Cs2MnBr4 (Pnma): theory against experiment

Volume
- expt.: 38.27 Å³/atom (diffraction)
- calculated, r²SCAN+U+rVV10: 38.07 Å³/atom
- calculated, r²SCAN+rVV10: 37.77 Å³/atom

Density
- expt.: 3.81 g/cm³ (orthorhombic, flotation)
- calculated, r²SCAN+rVV10: 4.02 g/cm³
- calculated, r²SCAN+U+rVV10: 3.99 g/cm³